1. HfCaNa2Te4 (P2/m), +2% biaxial (010) strain at constant perpendicular cell length: DD-PBE0 calculated lowest direct band-gap energy E_dir 0.969 eV
2. In5GaAs3Sb3 (Pmm2), same cell size and shape as GaIn5P3Sb3: HSE06 calculated lowest direct band-gap energy E_dir 0.460 eV
3. AlOsKH6 (P312): evGW0@PBEsol calculated lowest direct band-gap energy E_dir 4.082 eV
4. PbSrAsBr (R3m), on the lattice of PbSrPBr: r2SCAN+rVV10 calculated lowest direct band-gap energy E_dir 1.657 eV
5. Zn3S2Se (P63mc), under 4 GPa: B3PW91 calculated lowest direct band-gap energy E_dir 3.368 eV
6. C18H12N2O2 (C2), under 2 GPa: HISS calculated lowest direct band-gap energy E_dir 3.874 eV
7. wurtzite LiBr, under 1.5 GPa: GW (G₀W₀@PBE) calculated lowest direct band-gap energy E_dir 7.523 eV; vs experiment: LiBr (NaCl structure, Fm-3m) at ambient pressure: band gap = 7.6 eV
8. MgBaNH (P63mc): r2SCAN calculated lowest direct band-gap energy E_dir 2.411 eV
9. Ca3BaLiB3N6 (R-3m), same cell size and shape as LiBaSr3B3N6: LAK calculated lowest direct band-gap energy E_dir 3.440 eV
10. TaLi7O6 (R3), +0.75% shear, axes [0001] and [11-20]: LDA calculated lowest direct band-gap energy E_dir 4.636 eV
11. Hg5BeSe5Te (Pmm2): HSE12 calculated lowest direct band-gap energy E_dir 0.384 eV
12. C6H2B2Cl2O4 (P-1), under 1 GPa: DD-RSH-CAM calculated lowest direct band-gap energy E_dir 6.201 eV
13. Ag2Mo2O7 (P-1): PBE0-1/3 calculated lowest direct band-gap energy E_dir 5.157 eV; vs experiment: smallest direct gap = 2.71 eV (diffuse reflectance)
14. InTlF6 (R-3), same cell size and shape as TlGaF6: WC calculated lowest direct band-gap energy E_dir 2.849 eV
15. C8H12S4 (P-1): B1WC calculated lowest direct band-gap energy E_dir 2.798 eV
16. Sr2TeSe2 (I4/mmm), at 3 GPa: HSE06 calculated lowest direct band-gap energy E_dir 2.401 eV, harmonic average of the effective mass of holes over crystal directions 0.503 m0
17. Zn4Mg4TeSSe6 (Cm): PBE0 calculated lowest direct band-gap energy E_dir 3.018 eV
18. SrGeCl6 (Fm-3m): DD-RSH-CAM calculated lowest direct band-gap energy E_dir 5.335 eV
19. Sr2CaPBi (P4/mmm): r2SCAN calculated lowest direct band-gap energy E_dir 0.296 eV
20. CdMgS2 (P-3m1): HSE06 calculated lowest direct band-gap energy E_dir 2.501 eV
21. Al2AgLiSe4 (I-42m): TASK calculated lowest direct band-gap energy E_dir 3.275 eV
22. AuNaCaGeS4 (C2), -4.5% isotropic strain within the (010) plane: sX-LDA calculated lowest direct band-gap energy E_dir 2.216 eV
23. GaNaTe2 (P-4m2): B1WC calculated lowest direct band-gap energy E_dir 1.268 eV, median optical transition energy E_med 5.261 eV
24. Zn2TiO4 (I4/mmm): r2SCAN calculated lowest direct band-gap energy E_dir 1.383 eV; vs experiment: Zn2TiO4 (cubic inverse spinel, Fd-3m): optical gap = 3.44 eV (direct Tauc plot, phase assigned within multiphase powder, diffuse reflectance Tauc plot)
25. TlScK2Cl6 (R3): HSE06 calculated lowest direct band-gap energy E_dir 4.884 eV
26. SrSnSe2 (Cm): GLLB-SC calculated lowest direct band-gap energy E_dir 0.898 eV
27. CeLi2N2 (P-3m1): r2SCAN calculated lowest direct band-gap energy E_dir 1.656 eV
28. In2Ga2As3Sb (Fmm2): r2SCAN+D3(BJ) (remark: doubtful: the gap is so narrow that the bands may be crossed or inverted) calculated lowest direct band-gap energy E_dir 0.101 eV
29. Mg2Fr4Se3O (Cm): MS2 calculated lowest direct band-gap energy E_dir 2.221 eV
30. Cs2GeClBr3 (Immm), -2% isotropic strain within the (001) plane: PBEsol calculated lowest direct band-gap energy E_dir 1.010 eV
31. NbAlSr2O6 (C2/m): HSE06 calculated lowest direct band-gap energy E_dir 4.586 eV
32. Sn3Ba8GeP8 (P1), -2.4% isotropic strain within the (001) plane: r2SCAN calculated lowest direct band-gap energy E_dir 0.577 eV